When GeSi5N8 (F-43m) (at 2 GPa) is calculated with hybrid DFT (HSE06), the computed smallest direct gap is 4.944 eV.
When chalcopyrite CuGaSe2 (I-42d) (+0.5% biaxial strain in the (100) plane) is calculated with HISS (remark: without LO-TO splitting), the top optical phonon is 256 cm⁻¹. As measured, unstrained CuGaSe2 (I-42d) has a highest zone-centre phonon of 257 cm⁻¹ (polarised infrared reflectivity).
When NiLa₂Sb (Amm2, No. 38) is calculated with MACE-MPA-0 (machine-learned potential), the volume is 28 Å³ per atom.
When SnZnAu₂Te₄ (I4̄2m, No. 121) (fixed Ag₂ZnSnTe₄ cell) is calculated with r2SCAN+D3(BJ)-ATM, the computed band gap is 0.0 eV.
When Pd₅ScP (P4/mmm, No. 123) is calculated with DFT (r2SCAN), the resistivity at 300 K is 20 μΩ cm.
We ran r2SCAN+rVV10 on Rh₂Ti (P6₃/mmc, No. 194) and found that its volume is 14 Å³ per atom.
We ran HSEsol on Ba3NiO4 (R-3c) (+2.4% uniaxial strain along [11-20], other dimensions held) and found that its largest spin moment on one atom is 1.486 μB, its energy relative to the unstrained cell is 4.611 meV/atom and its uniaxial stress, positive in tension is 3.282 GPa.
When ZnO (P42/mnm) (+1.6% uniaxial strain along [001]) is calculated with DFT (r2SCAN), the lattice constant a is 5.487 Å, the lattice constant c is 3.304 Å, the density is 5.434 g/cm³, the mean distance to the nearest neighbour is 1.947 Å, the shortest distance from Zn to its first shell of neighbours is 1.947 Å and the longest distance from Zn to its first shell of neighbours is 2.015 Å. Experimentally, unstrained ZnO (hexagonal, P63mc) has a density of 5.7 g/cm³ (293 K).